First-principles data

HfTa2SiC4 [P3m1]
functional: AM05
remark: doubtful: it includes the strain energy of another functional's geometry
formation energy: -0.01 eV per atom

KHg2PSe4 [I222]
functional: DFT-r2SCAN
formation energy: -0.43 eV per atom

ZrAl2 [I41/amd]
functional: PET-OMat-S (machine-learned potential)
formation energy: -0.52 eV per atom
measured: ZrAl2 (P63/mmc): formation enthalpy -147 kJ/mol (give or take 0.024, at 298 K, from a review of thermodynamic studies)

Na2Li2TiS2O2 [C2/m]
functional: DFT-HSE06
formation energy: -1.74 eV per atom